First-principles data

## B1 Cu2 Ga1 S4 [I-4, tetragonal]
r2SCAN+rVV10 results
crystal density: 4.34 g cm⁻³
energy above the convex hull of competing phases: 9 meV atom⁻¹
cohesive energy per atom: 4.30 eV atom⁻¹

## zinc-blende aluminium arsenide [F-43m, cubic]
HSEsol results
average volume per atom: 23 Å³/atom
expt.: volume = 22.67 Å³/atom (diffraction)

## M-type GdTaO4 [C2/c]
r2SCAN, quasi-harmonic to first order results
average linear CTE at room temperature (r2SCAN): 8.5 ppm/°C
average linear thermal expansion coefficient from 300 to 1000 K calculated with r2SCAN: 9.5 ppm/°C
Grüneisen γ (300 K, r²SCAN): 1.54
r2SCAN thermal pressure coefficient at room temperature: 3.87 MPa/K

## C2 Tb1 W1 [Pnma, orthorhombic]
r2SCAN meta-GGA results
average volume per atom: 13 Å³/atom

## Br2 Ge1 Sr3 (001) [C2/m, monoclinic]
r2SCAN meta-GGA results
VBM depth below vacuum: 3.2 eV

## Cu2 Sc1 Te3 [C2/m, monoclinic]
r2SCAN+rVV10 results
average volume per atom: 25 Å³/atom

## Ba1 Mg1 O2 [P3121, trigonal]
B3LYP results
clamped-ion dielectric permittivity ε(∞): 3.18
lowest zone-center optical phonon frequency: 84 1/cm
max. Gamma-point phonon frequency (incl. LO/TO splitting): 651 1/cm

## Al7 Ca3 Cu2 [R-3m, rhombohedral]
r2SCAN meta-GGA results
K_0: 72 GPa

## diantimony triselenide (Sb2Se3) [R-3m, rhombohedral]
HSE06+D3 results
E_f: -0.3 eV atom⁻¹
expt.: Sb2Se3 (Pnma): formation enthalpy = -30.5 kcal/mol (298 K, high-temperature calorimetry)

## Ag1 Cs5 Se27 Ti6 [P31c, trigonal]
r2SCAN+rVV10 results
shear modulus G: 10 GPa
E: 25 GPa

## Cu2 O2 Sr1 (100) [I41/amd, tetragonal]
r2SCAN+U results
surface formation energy: 0.7 J/m^2

## Be1 Se4 Zn3 [I-42m, tetragonal]
r2SCAN+rVV10 results
calculated smallest direct gap: 2.48 eV

## Fe5 Zn4 [I4/mmm, tetragonal]
r2SCAN meta-GGA results
E_f: 0.0 eV atom⁻¹

## Na2CN2 [I4/mmm]
r2SCAN meta-GGA results
shear modulus G: 5 GPa
E: 14 GPa

## lithium monophosphide (LiP) [P21/c, monoclinic]
r2SCAN meta-GGA results
average volume per atom: 16 Å³/atom
expt.: volume = 15.58 Å³/atom (diffraction)

## strontium pyrotantalate (Sr2Ta2O7) [Fd-3m, cubic]
r2SCAN meta-GGA results
E_f: -3.3 eV atom⁻¹